| Compound | Space group | Case | Method | Remark | Result | lab value |
|---|---|---|---|---|---|---|
| hexagonal ordered Ti₂CS₀.₅Se₀.₅ | No. 187 | - | DFT-PBEsol | - | DOS near EF (about ±0.2 eV) 0.266 states/eV per atom; G_VRH 138.4 GPa; Hill Young's modulus EH 332.8 GPa; elastic stiffness c11 343.3 GPa; elastic stiffness c12 96.98 GPa; elastic stiffness c13 109.2 GPa | - |
| Na2SO4 | I-42m | - | DFT-PBEsol | - | εs 4 | Na2SO4 (Fddd): static permittivity 7.9 (298 K) |
| hexagonal TeZn | No. 186 | under uniaxial strain of +4.5% in the [0001] direction | DFT (LDA) | - | calculated E_gap 1.0 eV | TeZn (P63mc): band gap 2.3 eV (nanostructure, micro-photoluminescence of single nanowires at room temperature) |
| monoclinic AsBiSTe₂ | No. 10 | - | PET-MAD-S 1.6+D3(BJ) (machine-learned potential) | - | G_VRH 16.90 GPa; Hill Young's modulus EH 42.30 GPa; Poisson's ratio (Voigt–Reuss–Hill average) 0.251 | - |
| cubic Gd₃OY | No. 221 | at 0.5 gigapascals | AM05 | - | DOS near EF (about ±0.2 eV) 1.271 states/eV per atom; spin polarization near the Fermi level -29.70 %; largest on-site spin moment 6.951 Bohr magnetons | - |
| tetragonal AlCuMg₄ | No. 97 | - | PET-OMat-S (machine-learned potential) | - | E_form -0.1 eV atom⁻¹ | - |
| orthorhombic O₆Ra₂SbY | No. 71 | in the Ra₂YBiO₆ lattice | HSE06+BSE | - | electron–hole binding energy of the lowest direct excitonic state 0.644 eV; refractive index at 589 nm including excitonic effects 2.077 | - |
| orthorhombic Al₂B₃N₅ | No. 44 | - | DFT-PBEsol | - | softest optical mode frequency at q = 0 (negative if unstable) 244.4 cm-1; mean κ_lat (T = 300 K) 105.0 W/m-K; average lattice thermal conductivity of the isotopically pure crystal at 300 K 108.9 W/m-K | - |
| triclinic Br₃I | No. 2 | at 1 gigapascals | PET-OMAD-S+D3(BJ) (machine-learned potential) | - | softest optical mode frequency at q = 0 (negative if unstable) 43.66 cm-1 | - |
| monoclinic Cu₂GeSeTe₂ | No. 8 | - | DFT-r2SCAN | - | DOS near EF (about ±0.4 eV) 0.266 states/eV per atom | - |
| monoclinic Ag₃In₂Ni | No. 6 | - | DFT (LDA) | doubtful | DOS near EF (about ±0.4 eV) 0.410 states/eV per atom | - |
| MgCdTeS | Pm | - | BLYP | - | enthalpy of mixing ΔH_mix from the Pm end members MgCdTe₂ and MgCdS₂ 25.59 meV atom⁻¹ | - |
| TaZrC2 | P-6 | - | SOGGA | - | cell volume per atom 13 Å^3/atom | - |
| rhombohedral KScTe₂ | No. 160 | - | DFT-r2SCAN | - | a 4.288 Å; c-axis lattice parameter 24.71 Å; ρ_calc 4.296 g/cm3; ⟨dNN⟩ 3.094 Å; avg. distance from K to its 6 NNs 3.511 Å | - |
| orthorhombic FeW | No. 65 | - | DFT-PBEsol | - | softest optical mode frequency at q = 0 (negative if unstable) 74.37 cm-1 | - |
| SiP | R-3m | -2% biaxial strain in the (0001) plane | PBEsol on HSE06 bands with spin–orbit coupling | doubtful | one-third of the trace of the hole mobility tensor at 300 K 256.8 cm2/V·s; 300 K average hole mobility in the plane of the applied strain 75.72 cm2/V·s; hole mobility perpendicular to the strained plane at 300 K 618.9 cm2/V·s | - |
| monoclinic Ag₂GeHgSSe₃ | No. 8 | - | DFT-HSE06 | - | calculated E_gap 0.8 eV | - |
| orthorhombic As₂MoTa | No. 44 | +2% (100) biaxial strain | DFT-r2SCAN | - | longest As–neighbour distance in the first coordination sphere 2.637 Å; relative change in the (100) interplanar spacing -1.519 % | - |
| rhombohedral Al₂As₃Ga | No. 146 | - | rev-vdW-DF2 | - | calculated E_gap 1.0 eV | - |
| tetragonal As₂HfPdSr | No. 119 | - | r²SCAN+rVV10 | - | E_form -1.1 eV atom⁻¹ | - |
| rhombohedral Hg₂S₅SeZn₄ | No. 160 | +1% (0001) biaxial strain | Stillinger-Weber (force field) | without LO-TO splitting | maximum zone-center phonon frequency (no LO-TO splitting) 449 cm-1 | - |
| trigonal ordered In₀.₃₇₅Ga₀.₆₂₅Se₀.₆₂₅S₀.₃₇₅ | No. 156 | at 3 gigapascals | r²SCAN+D3(BJ) | - | a 3.731 Å; c-axis lattice parameter 30.90 Å; ρ_calc 5.277 g/cm3; ⟨dNN⟩ 2.449 Å; shortest Ga–X distance (X in the first shell) 2.362 Å; longest Ga–neighbour distance in the first coordination sphere 2.573 Å | - |
| triclinic Cr₂MnSe₄ | No. 2 | - | SCAN+rVV10 | - | net magnetization 0.0 μB per atom | - |
| tetragonal Al₈Ge | No. 139 | - | DFT-PBEsol | without LO-TO splitting | maximum zone-center phonon frequency (no LO-TO splitting) 285 cm-1 | - |